LaS2Sc (No. 160) by vdW-DF3-opt1 => volume 21.0 Å³/atom
As3B5N2 (No. 160), at 3 GPa by HSE03 => volume 10.3 Å³/atom
Sc2RuNi (P4/mmm) by PET-OMAD-S (machine-learned potential) => volume 15.6 Å³/atom
F2O6P2Ti (No. 164), +0.75% biaxial strain in the (0001) plane by HSE06+D3 => volume 13.0 Å³/atom
O12WY6 (No. 148), -2.4% uniaxial strain along [0001] by HSE06 => volume 13.3 Å³/atom; vs measured: unstrained O12WY6 (R-3): volume 13.45 Å³/atom (diffraction)
CaRh2GaSi (I4mm), at 5 GPa by optB88-vdW => volume 17.1 Å³/atom
Cd2SSe2Zn (No. 156) by r2SCAN => volume 25.6 Å³/atom
AlCaLa2 (No. 99) by PBEsol => volume 30.8 Å³/atom
BMo2P (No. 194) by r2SCAN => volume 12.8 Å³/atom
AgGaHg2 (No. 160) by PET-MAD-S 1.6 (machine-learned potential) => volume 20.9 Å³/atom
IrSn2 (I4/mcm) by PBEsol => volume 19.6 Å³/atom; vs measured: IrSn2 (Fm-3m): volume 21.22 Å³/atom (diffraction)
CuMoRuW (No. 25) by r2SCAN => volume 14.2 Å³/atom
HfTiO4 (I41/amd) by r2SCAN => volume 12.1 Å³/atom
Hg4MgSTe4 (No. 44) by MACE-MPA-0 (machine-learned potential) => volume 34.3 Å³/atom
CuNiSb2Sr2 (No. 187) by AM05 => volume 25.1 Å³/atom
H (No. 205), at 1 GPa by PBEsol+D3 (remark: doubtful: the pseudopotential, basis or grid may have caused an error) => volume 7.1 Å³/atom